HfW2AlC2 in P63/mmc by LAK → density of states within about 0.4 eV of the Fermi level 0.432 states/eV per atom
TiVMoGa4 in I-4m2 by r2SCAN+SOC → volume 15.1 Å³ per atom
C7H16F3NO3S in P-1, at 2 GPa by rVV10 → volume 8.3 Å³ per atom; vs measured: C7H16F3NO3S (P-1) at ambient pressure: volume 10.01 Å³/atom (173 K, diffraction)
SeO3 (selenium(VI) oxide) in Cmcm by HSE06+D3 → volume 21.1 Å³ per atom; vs measured: SeO3 (P-421c): volume 15.32 Å³/atom (diffraction)
NbCo2Pt in Fm-3m by HSE06 hybrid DFT → density of states within about 0.2 eV of the Fermi level 0.368 states/eV per atom, spin polarisation near the Fermi level 25.16 %, largest spin moment on one atom 2.002 μB
LiBi2NbO6 in R3 by MACE-MPA-0 (machine-learned potential) → elastic constant C44 21.61 GPa, Poisson's ratio (Hill average) 0.288, longitudinal speed of sound in a polycrystal 3.428 km/s, transverse speed of sound in a polycrystal 1.869 km/s, elastic Debye temperature 256.4 K
Li2NiBr5 in Cm, +0.8% biaxial strain in the (010) plane by DFT (PBEsol) → longest distance from Li to its first shell of neighbours 2.654 Å, strain normal to the (010) plane -1.115 %
NbWTa2Te8 in Pmm2 by r2SCAN+rVV10 → density 8.474 g/cm³, mean distance to the nearest neighbour 2.764 Å, lattice constant a 3.646 Å, lattice constant b 14.11 Å, lattice constant c 6.322 Å, mean distance from the Ta site to its 8 nearest neighbours 2.964 Å
BaAgAl2 in R-3m by HSE06 hybrid DFT → volume 27.3 Å³ per atom
B2 RuGa in Pm-3m by SCAN → volume 13.3 Å³ per atom; vs measured: volume 13.64 Å³/atom (diffraction)
TaNiSi3 in Cmmm by DFT (PBEsol) → volume 14.0 Å³ per atom
wurtz-stannite Cu2FeSiS4, spins up-down-up-down by TM → magnetic moment 0.00 μB per atom